Simulation summary

formula & space group & system & experimental value & functional & remark & result \\
\hline
Ir5Rh4 & Immm & - & - & r²SCAN & - & calculated band gap 0.0 eV \\
NiAuSnSb & P3m1 & Cd dopant on a Sn site (Cd_Sn), substituted fraction x = 1/9 & - & MS-B86bl & - & density of states within about 0.4 eV of the Fermi level 0.449 states/eV per atom \\
La2WN4 & Fddd & (001) surface, 13.1 Å film & - & r2SCAN+SOC & doubtful: it includes the strain energy of another functional's geometry & surface energy 1.0 J/m² \\
Ti4Ta3MoC6 & P1 & - & - & PET-MAD-S 1.6 (machine-learned potential) & - & transverse speed of sound in a polycrystal 3.624 km/s; elastic Debye temperature 524.2 K \\
TaNb3AsP3 & C2 & - & - & r²SCAN & - & lattice constant a 4.763 Å; lattice constant b 11.50 Å; lattice constant c 4.759 Å; β of the conventional cell 90.31 ° \\
Ba2CoAgN & P4/mmm & B substituting for N, 1 in 6 & - & PBEsol & - & density of states within about 0.4 eV of the Fermi level 0.550 states/eV per atom \\
Ru4Zn2GaGe & P4/mmm & Si dopant on a Ge site (Si_Ge), substituted fraction x = 1/4 & - & r²SCAN & - & density of states within about 0.4 eV of the Fermi level 0.953 states/eV per atom \\
Cd5SSeTe3(11-20) surface & R3m & 4.4 Å thick layer & - & PBEsol & - & ionization energy 5.6 eV \\
Ba2BiTaO6 & R-3 & Rb dopant on a Ba site (Rb_Ba), substituted fraction x = 1/6 & - & r²SCAN & - & lattice constant a 6.057 Å; lattice constant c 14.77 Å; mean distance from the doped site to its 3 nearest neighbours 2.914 Å; change in volume per atom -1.079 % \\
HfZrMn2Rh2Ge2 & P-4m2 & - & - & HSE06 & - & volume 14 Å³ per atom \\
CdSn3Se4(10-10) surface & R-3m & 3.6 Å thick layer & - & HSE06 & - & electron affinity 4.2 eV \\
Cs2AgAs & Cmcm & - & - & PBEsol & - & elastic Debye temperature 117.6 K \\
FeMn2Co3Pt4 & Amm2 & - & - & r²SCAN & - & formation energy -0.2 eV per atom \\
Sr2PdAg(110) surface & Fm-3m & 7.9 Å thick layer & - & rev-vdW-DF2 & - & work function 2.9 eV \\
CdI2-type TiTe2 & - & two-dimensional structure, 3L & TiTe2 (1T-CdI2 type, P-3m1): work function 5.5 eV ((001) face, very-low-energy electron diffraction) & r2SCAN+rVV10 & - & work function 5.0 eV \\
Sc2Ru12P7 & P-6 & Se substituting for P (7-fold site), 1 in 14 & - & HSE06 & - & substitution energy 1.7 eV \\
Sr2Mg2Zn3CuSi4 & Cm & - & - & PBEsol & - & formation energy -0.3 eV per atom \\
CuAl6 & I4/mmm & - & - & TM & - & density of states within about 0.2 eV of the Fermi level 0.354 states/eV per atom \\
CaBiO3(010) surface & P2_1/c & 9.0 Å thick layer & - & r²SCAN & - & electron affinity 4.5 eV \\
RhTeCl & C2/m & two-dimensional structure, 1 monolayer & - & r2SCAN+rVV10 & - & electron affinity 4.4 eV \\
Sc3AuO6 & P-1 & neutral O vacancy (next to 4 Sc), 30-atom cell, from the pure elements & - & PBEsol & - & formation energy 3.0 eV \\
InGa2BAs4(11-20) surface & R3m & 9.8 Å thick layer & - & HSE03 & - & calculated smallest direct gap 1.085 eV \\
MgScAu4Al2 & R-3m & neutral Au-on-Al antisite, 32-atom cell, from the pure elements & - & SevenNet-l3i5 (machine-learned potential) & - & formation energy 0.0 eV \\
Sr2Ca6Ir(111) surface & Fm-3m & 19.5 Å thick layer & - & r²SCAN & - & calculated band gap 0.0 eV \\
Sr2HgGe(110) surface & Fm-3m & 10.9 Å thick layer & - & r2SCAN+SOC & - & surface energy 0.6 J/m² \\
KCaBr3 & R-3 & neutral vacancy on the Br sublattice (V_Br), 30-atom supercell & - & r²SCAN & - & mean outward shift of the defect site's first shell of neighbours -0.113 Å; largest shift of a host atom 0.328 Å \\
SnGe3P4 & C2/m & - & - & PET-OMat-S (machine-learned potential) & doubtful: it includes the strain energy of another functional's geometry & formation energy 0.0 eV per atom \\
Sc2Pt2Ga(100) surface & Immm & 4.2 Å thick layer & - & r2SCAN+SOC & - & work function 4.0 eV \\
FePt2Ni & P4/mmm & Au dopant on a Ni site (Au_Ni), substituted fraction x = 1/8 & - & PBEsol & - & lattice constant a 3.829 Å; lattice constant c 3.660 Å; mean distance from the doped site to its 12 nearest neighbours 2.729 Å; change in volume per atom 1.688 % \\
CaTlInPbBr6 & R3 & - & - & PBEsol & - & elastic constant C44 7.57 GPa; highest zone-centre vibration of the computed cell 179.9 cm⁻¹; energy of mixing from CaIn2PbBr6 and CaTl2PbBr6 in the R3 structure -0.281 meV/atom; Poisson's ratio (Hill average) 0.388; longitudinal speed of sound in a polycrystal 2.403 km/s; transverse speed of sound in a polycrystal 1.027 km/s \\
PtPdSe4 & C2/m & - & - & r2SCAN+D3(BJ) & - & density of states within about 0.4 eV of the Fermi level 0.195 states/eV per atom \\
Sr2SnO4 & P4_2/ncm & Ir dopant on a Sn site (Ir_Sn), substituted fraction x = 1/4 & - & PBEsol+SOC & doubtful: the moment doesn't fit the electron count, so bands are partly filled on this k-mesh & net spin moment of the cell 0.538 μB; largest spin moment on one atom 0.269 μB; largest orbital moment on one atom, in size 0.362 μB \\